DFT results

## spinel Rh2CuS4
LDA results
volume per atom: 16.3 A^3/atom
observed: volume = 16.76 Å³/atom (diffraction)